DFT results

We ran GFN1-xTB (tight binding) on a neutral V_Ge center (site 2 of 15) in Ge₁₅Si (space group Pm) (supercell of 32 atoms) and found that its computed energy separation between the highest filled and lowest empty states is 0.000 eV.
When S substituting for F in elpasolite Cs2NaYF6 (space group Fm-3m) (16.7% S) is calculated with GGA-PBE, the M_tot per cell is 1 μB and the max. atomic spin moment m_s is 0.528 μB.
When mercury zinc sulfide (Hg₂Zn₃S₅) (space group R3m) is calculated with PET-OMat-S (machine-learned potential), the atomic volume is 22.8 Å³ per atom.
When a neutral Pbᵢ center in barium hexafluoroplumbate (BaPbF₆) (space group R3̄m) ((0001)-oriented, in-plane biaxial strain of +1.6%, supercell size 24 atoms) is calculated with GGA-PBE (remark: doubtful), the computed largest energy gap near the Fermi level is 2.703 eV.
We ran r2SCAN meta-GGA on a (010) slab of scandium aluminum nitride (Sc₃AlN₄) (space group C2/m) (6.2-Å-thick slab) (remark: doubtful: the cells may differ in a second way, such as a distortion that only some of them made, so their differences needn't come from the stated change) and found that its conduction band minimum below the vacuum level is 2.18 eV.
When the Hg₂SSe(112̄0) surface (space group P3m1) (8.5-Å-thick slab) is calculated with r2SCAN meta-GGA, the valence band maximum below the vacuum level is 5.68 eV.
When a neutral V_P center in gallium(III) phosphide (GaP) (space group C2/m) ((112̄0) biaxial strain ε = -1%, 36-atom cell, Ga-rich limit) is calculated with GGA-PBEsol, the E_form is 1.88 eV.
We ran SevenNet-l3i5 (machine-learned potential) on intermetallic Ni₄Mn₃Al (space group Im3̄m) and found that its heat of formation is -0.23 eV per atom.
We ran GGA-PBE on Al₅InP₄As₂ (space group Cm) and found that its m_h* (harmonic average over directions) is 0.274 m_0 and its ΔE_mix vs. Cm In₃P₂As and Cm Al₃P₂As is 18.51 meV atom⁻¹.
We ran r2SCAN meta-GGA on zinc silicon arsenide (ZnSiAs₂) (space group R3m) and found that its N(E) within ~0.4 eV of E_F is 0.127 states/eV per atom.
When Mg₂SnSiN₄ (space group I4̄) is calculated with GGA-PBE, the unit-cell parameter a is 4.738 Å and the unit cell dimension c is 8.889 Å.
We ran MACE-MPA-0+D3(BJ) (machine-learned potential) on sodium lithium chromium fluoride (NaLiCr₂F₈) (space group Immm) and found that its atomic volume is 12.3 Å³ per atom.
When the intermetallic MgZn(100) surface (space group Pmmn) (7.8-Å-thick slab) is calculated with GGA-PBE, the mean nearest-neighbour distance is 2.766 Å, the extent of the slab's atomic coordinates along the surface normal is 6.261 Å and the minimum nearest-neighbour distance is 2.718 Å.
We ran GGA-PBEsol on a (100) slab of scandium indium nitride (Sc₅InN₆) (space group C2/m) (9.5-Å-thick slab) and found that its conduction band minimum below the vacuum level is 3.01 eV.
We ran r2SCAN meta-GGA on strontium gold silicide (SrAuSi₃) (space group I4mm) and found that its unit-cell parameter a is 4.409 Å, its unit cell dimension c is 9.980 Å, its D_calc is 6.316 g/cm3, its mean nearest-neighbour distance is 2.673 Å and its minimum nearest-neighbour distance is 2.521 Å. When SrAuSi3 (I4mm) is measured, a = 4.409, c = 9.947 Å.
When a Cu_Ge center in Co₃NiGeSi₃ (space group R3) (site fraction 1/4) is calculated with vdW-DF-cx (remark: doubtful: it includes the strain energy of another functional's geometry), the energy of substitution is -0.14 eV.
When bismuth disulfide (BiS₂) (space group C2/m) is calculated with GGA-PBEsol, the unit-cell parameter a is 15.77 Å, the unit-cell parameter b is 3.995 Å, the unit cell dimension c is 11.21 Å, the D_calc is 6.524 g/cm3, the mean nearest-neighbour distance is 2.462 Å and the conventional unit-cell parameter β is 128.0 degrees.
We ran PBE+rVV10L on a freestanding sheet of NbSSe (space group Pm) (number of layers: 1) and found that its N(E) within ~0.2 eV of E_F is 0.778 states/eV per atom.
When Ge₅Si (space group P3m1) is calculated with GGA-PBE (remark: doubtful: the gap is so narrow that the bands may be crossed or inverted), the computed direct band gap is 0.072 eV.
When the (11-20) surface of HfZrRu2Sb2 (space group R3m) (6.6 Å film) is calculated with GGA-PBE (remark: doubtful: the cell's symmetry or starting geometry may have kept it from a lower structure), the E_vac − E_F is 3.66 eV.
When InGa₃PBi₃ (space group R3m) is calculated with r2SCAN meta-GGA, the N(E) within ~0.4 eV of E_F is 0.111 states/eV per atom.
When a neutral V_N center (next to 3 Si) in Ge₃Si₃N₈ (space group R3) (28-atom supercell, referenced to the pure elements) is calculated with GGA-PBE, the E_form is 5.08 eV.
We ran r2SCAN+D3(BJ)-ATM on Al₆Se₅S (space group Cm) and found that its computed largest energy gap near the Fermi level is 1.492 eV and its computed energy separation between the highest filled and lowest empty states is 1.492 eV.
We ran HSE06 hybrid DFT on a freestanding sheet of silicon carbide (SiC) (space group P6̄m2) (number of layers: 1) and found that its conduction band minimum below the vacuum level is 2.13 eV. In experiments on SiC (phase not stated), the electron affinity is 4 eV.
We ran HSE03 on a sheet of Mo4TeSeS6 (remark: doubtful) and found that its conduction band minimum below the vacuum level is 3.81 eV.
When a neutral V_N center in β-gallium(III) nitride (Ga-rich limit, 32-atom supercell) is calculated with r2SCAN meta-GGA, the E_form is 3.09 eV.
When the intermetallic Cu₄Zn(110) surface (space group I4/m) (8.2-Å-thick slab) is calculated with revPBE, the N(E) within ~0.2 eV of E_F is 0.309 states/eV per atom.
We ran r2SCAN+rVV10 on Sb₂S₂BrI (space group Pmn2₁) (remark: doubtful: it includes the strain energy of another functional's geometry) and found that its heat of formation is -0.59 eV per atom.
We ran GGA-PBEsol on a neutral Ti vacancy in ZrTiN2 (space group P-6m2) (36-atom cell) and found that its N(E) within ~0.4 eV of E_F is 0.309 states/eV per atom.
We ran PBE+D3(BJ) on ZrCl4 (space group P2/c) (remark: doubtful) and found that its mean nearest-neighbour distance is 2.395 Å.
When ScBN2 (space group Pmc21) is calculated with MACE-MPA-0 (machine-learned potential), the atomic volume is 9.9 Å³ per atom.
We ran DFT-LDA on an O_N center in HfNbCN (space group R3m) (14.3% O doping) and found that its unit-cell parameter a is 3.149 Å, its unit cell dimension c is 15.52 Å, its doped-site bond distance d_avg, averaged over the 6 nearest neighbours is 2.315 Å and its relative change in volume per atom is 0.274 %.